DFT results

DFT-r2SCAN run on triclinic In3Al3P2Sb4 (space group P1) finished: unit-cell edge length a = 4.315 Å, b = 7.503 Å, c-axis length = 11.51 Å
DFT-r2SCAN run on CsMgAgS2 (space group Cmme) finished: unit-cell edge length a = 6.228 Å, b = 14.27 Å, c-axis length = 6.228 Å
DFT-PBEsol run on tetragonal Ta2WMn (space group P4/mmm) finished: unit-cell edge length a = 3.128 Å, c-axis length = 6.274 Å, ρ = 16.25 g/cm³, mean distance to the closest neighbouring atom = 2.693 Å, closest atom–atom distance = 2.674 Å
DFT-r2SCAN run on Ni3Ti-type TiPt3, Zn-on-Pt substitution (Zn_Pt) (site 2 of 2), sublattice concentration 1/24 finished: unit-cell edge length a = 5.543 Å, c-axis length = 9.058 Å, average of the 12 shortest interatomic distances from the doping site = 2.762 Å, change in average atomic volume = -0.197 %
DFT-HSE06 run on orthorhombic Mn2ZrWO8 (space group Cmmm) (remark: not the ground state) finished: unit-cell edge length a = 6.503 Å, b = 7.101 Å, c-axis length = 6.008 Å, ρ = 6.140 g/cm³, mean distance to the closest neighbouring atom = 1.923 Å, closest atom–atom distance = 1.883 Å
DFT-r2SCAN run on orthorhombic Ta3NbW4 (space group Pmmm), Cr-on-Nb substitution (Cr_Nb), sublattice concentration 1/4 finished: unit-cell edge length a = 3.214 Å, b = 4.543 Å, c-axis length = 9.094 Å, average of the 8 shortest interatomic distances from the doping site = 2.729 Å, change in average atomic volume = -1.115 %
DFT-r2SCAN run on stannite Cu2HgSnSe4 finished: unit-cell edge length a = 5.869 Å, c-axis length = 11.47 Å; vs measured: a = 5.829, c = 11.418 Å (diffraction)
DFT-r2SCAN run on hexagonal LaPt4Zn6 (space group P-6m2), Au-on-Zn substitution (Au_Zn) (11-fold site), sublattice concentration 1/18 finished: unit-cell edge length a = 7.268 Å, c-axis length = 4.106 Å, average of the 11 shortest interatomic distances from the doping site = 2.844 Å, change in average atomic volume = 0.735 %
DFT-r2SCAN run on orthorhombic Ba2Pt3CuGe4 (space group C222), Ni-on-Pt substitution (Ni_Pt) (4-fold site), sublattice concentration 1/9 finished: unit-cell edge length a = 6.360 Å, b = 6.380 Å, c-axis length = 10.10 Å, average of the 4 shortest interatomic distances from the doping site = 2.442 Å, change in average atomic volume = -0.899 %
DFT-PBEsol run on tetragonal CaMnNiP2 (space group I-4m2) finished: unit-cell edge length a = 3.769 Å, c-axis length = 9.919 Å
DFT-r2SCAN run on triclinic Ca2Zn2P3 (space group P-1), Se-on-P substitution (Se_P) (next to 3 Ca and 4 Zn), sublattice concentration 1/12 finished: unit-cell edge length a = 4.069 Å, b = 7.837 Å, c-axis length = 9.413 Å, average of the 7 shortest interatomic distances from the doping site = 2.782 Å, change in average atomic volume = 1.384 %
DFT-r2SCAN run on tetragonal Ba2SrSnO (space group P4/mmm) (remark: doubtful: two programs disagree under PBEsol) finished: unit-cell edge length a = 5.429 Å, mean Ba–neighbor distance (2 nearest neighbors) = 2.715 Å